Simulation summary

- Al2NP in R3m, #160, (11-20) surface plane, 6.9 Å film: MACE-MPA-0 (machine-learned potential) γ_surf 0.6 J m⁻²
- RuNi intermetallic in P4/mmm, #123: DFT-PBE formation energy per atom 0.2 eV/atom
- TaW2Si6 in C2/m: DFT (r2SCAN) average DOS within approximately ±0.4 eV of the Fermi level 0.209 states/eV per atom
- Ni2Cu3 intermetallic in C2/m, #12, (100) surface plane, 7.2 Å film: DFT-PBEsol vacuum work function 4.9 eV
- strontium aluminum indium nitride (Sr6AlInN6) in P-6, #174: DFT-PBEsol direction-averaged hole mass mh (harmonic mean) 1.548 m₀, enthalpy of mixing ΔH_mix from the P63/m end members Sr3AlN3 and Sr3InN3 5.532 meV atom⁻¹
- niobium sulfide (NbS2), neutral Nb antisite on the S site in a sheet, 36-atom cell: r2SCAN+SOC (remark: doubtful) vacuum work function 5.3 eV
- Pb3SSeTe in P3m1, #156: PET-MAD-S 1.6 (machine-learned potential) elastic stiffness coefficient c44 37.37 GPa, polycrystalline Poisson's ratio ν (Hill average) 0.286, polycrystalline P-wave velocity 3.154 km/s, vt (polycrystal) 1.727 km/s, ΘD (elastic) 183.7 K
- WMoN in R3m: PET-MAD-S 1.6 (machine-learned potential) formation energy per atom -0.3 eV/atom
- Co3Ni intermetallic in P4/mmm, #123, (110) surface plane, 3.4 Å film: DFT-PBEsol magnetization M 1.5 μB per atom
- ordered GeTe0.25Se0.75 in R3m, #160, neutral Ge vacancy (3-fold site), 32-atom cell, from the pure elements: DFT-PBEsol formation energy E_f 0.5 eV
- Ge4Si in C2/m, (100) surface, 17.4 Å film, hydrogen-capped: GLLB-SC calculated minimum vertical band gap 1.196 eV; vs experiment: Si0.2Ge0.8 (hexagonal (lonsdaleite, 2H) random alloy, P63/mmc): band gap 0.57 eV (nanostructure, 4 K, photoluminescence)
- Li3AlGa2O6 in C2/m: DFT-PBEsol total (electronic + ionic) dielectric constant 37
- Ga2AlAsSb2 in P3m1: PET-OMat-S (machine-learned potential) formation energy per atom -0.2 eV/atom
- silver aluminum indium telluride (Ag4Al3InTe8) in C2, #5: DFT (r2SCAN) mean atomic volume 32 Å³/atom
- ordered Ta0.25Nb0.75N in P-6m2, #187, (11-20) surface plane, 5.9 Å film: DFT-PBE average DOS within approximately ±0.2 eV of the Fermi level 0.670 states/eV per atom
- In4TeSe2S in P3m1, #156, neutral Te vacancy, 32-atom cell, from the pure elements: SevenNet-l3i5+D3(BJ) (machine-learned potential) formation energy E_f 1.5 eV